Simulation summary

HSE06 run on PdNi3Si2 (P4mm) finished: calculated band gap = 0.00 eV
r²SCAN run on trigonal MgTlBiCl6 (P312), under biaxial strain of +1.2% in the (11-20) plane finished: calculated band gap = 4.02 eV
HSE06 run on monoclinic ordered CdBr1.5Cl1.5 (C2) finished: calculated band gap = 3.88 eV
DD-RSH-CAM run on orthorhombic strontium bromide (SrBr2) (Pnma) finished: calculated band gap = 7.31 eV
TASK run on alpha-AgGaO2 (R-3m), -3% biaxial strain in the (0001) plane finished: calculated band gap = 1.60 eV [experimental value: unstrained AgGaO2 (α, delafossite, R-3m): band gap 2.38 eV]
r²SCAN+SOC run on orthorhombic MoAgCu2 (Pmm2) finished: calculated band gap = 0.00 eV
GGA-PBEsol run on orthorhombic AgCuAl2 (Pmmm) finished: calculated band gap = 0.00 eV
HSE06 run on orthorhombic nickel monoaluminide (NiAl) (Amm2), at the lattice parameters of AgAl finished: calculated band gap = 0.00 eV [experimental value: unstrained NiAl (CsCl structure, Pm-3m): band gap 0 eV (metallic, no gap)]
HSE06+D3(BJ) run on trigonal WSSe (P-3m1) finished: calculated band gap = 1.38 eV [experimental value: WSSe (P3m1): optical gap 1.89 eV (film, 1 layer, 4 K, reflectance contrast and photoluminescence)]
LDA run on tetragonal ScPt5S (P4/mmm) finished: calculated band gap = 0.00 eV
HSE06 run on monoclinic NbV2Zn3 (C2/m), at the lattice parameters of NbV2Al3 finished: calculated band gap = 0.00 eV
optB88-vdW run on HfPtS3Te (P3m1) finished: calculated band gap = 0.28 eV
HSE06 run on orthorhombic CdHg2S2Se (Cmc2_1) finished: calculated band gap = 0.85 eV
HSE06 run on L12 Pt3Ag, -1% uniaxial deformation along [110] finished: calculated band gap = 0.00 eV
optB88-vdW run on rhombohedral cadmium selenide (CdSe) (R3m) finished: calculated band gap = 0.39 eV [experimental value: CdSe (α, P63mc): band gap 1.74 eV (298 K)]
HSEsol run on orthorhombic W2MoSi (Ama2), at the lattice parameters of V2MoSi finished: calculated band gap = 0.00 eV